crystal; symmetry; case; functional; remark; result; experiment
CaMgAsO4F; C2/c; -; r²SCAN+D3(BJ)-ATM; -; cell volume per atom 12 Å³/atom; volume 12.11 Å³/atom (diffraction)
Mg₃Zn₂O₅; I4/mmm; +1.8% [001]/[100] shear strain; HSE06; -; computed band gap 4.0 eV; -
Sr2Zn2BiSbF2; P4mm; on the lattice of Ba2Zn2BiSbF2; r2SCAN; -; softest optical mode frequency at q = 0 (negative if unstable) 29.30 1/cm; -
RbLiCdF₆; P312; -; HSE06; -; cell volume per atom 17 Å³/atom; -
MgLaGe₂; P4/mmm; in the unit cell of MgLaSn₂; rev-vdW-DF2; -; computed band gap 0.0 eV; -
MgCd₃SeS₃; R3m; -; MACE-MPA-0 (machine-learned potential); -; "Voigt–Reuss–Hill shear modulus 14.68 GPa; Young's modulus (Voigt–Reuss–Hill average) 40.00 GPa; maximum phonon frequency at Γ (simulation cell) 295.2 1/cm; ΔE_mix vs. P4̄3m MgCd₃S₄ and P4̄3m MgCd₃Se₄ 4.564 meV per atom; Poisson's ratio (Voigt–Reuss–Hill average) 0.363; speed of sound (longitudinal, polycrystalline) 4.021 km s⁻¹"; -
V₄IBr₇; P3m1; -; r²SCAN+D3(BJ); not the ground state; "density 4.635 g/cm^3; mean nearest-neighbour distance 2.653 Å; a-axis length 7.670 Å; length of lattice vector c 6.260 Å; mean bond length at the I site for 3-fold coordination 2.804 Å; mean bond length at the Br site for 3-fold coordination 2.644 Å"; -
strontium hexafluoroplumbate; R3̄; -; PBEsol; -; computed band gap 3.9 eV; -
TaRhNiAu; I-4m2; -; RPA@r²SCAN; -; formation energy per atom -0.3 eV per atom; -
PbSnSSe; R3m; -; r²SCANh; -; computed band gap 0.4 eV; -
Y₃Sc₃CuSi₂; P6̄2m; -; PET-MAD-S 1.6 (machine-learned potential); -; softest optical mode frequency at q = 0 (negative if unstable) 96.23 1/cm; -
CdGaSbTe; R3m; -; HSE06; -; m_e* 0.04 m_0; -
In7P2As2Sb3; I-4m2; -; r2SCAN; -; "a-axis length 4.419 Å; length of lattice vector c 43.61 Å; density 5.385 g/cm^3; mean nearest-neighbour distance 2.674 Å"; -
VTaC₂; P4mm; -; PBEsol; -; bulk modulus B 322 GPa; -
scheelite-type ScVO4; I41/a; +1.5% biaxial strain in the (001) plane, other dimensions held; GW (G₀W₀@r²SCAN); -; computed smallest direct gap 4.043 eV; unstrained ScVO4 (I41/amd): optical gap 3.49 eV (77 K, lowest band of the luminescence excitation spectrum)
RbCN; Pmmn; -; PBEsol; -; cell volume per atom 26 Å³/atom; -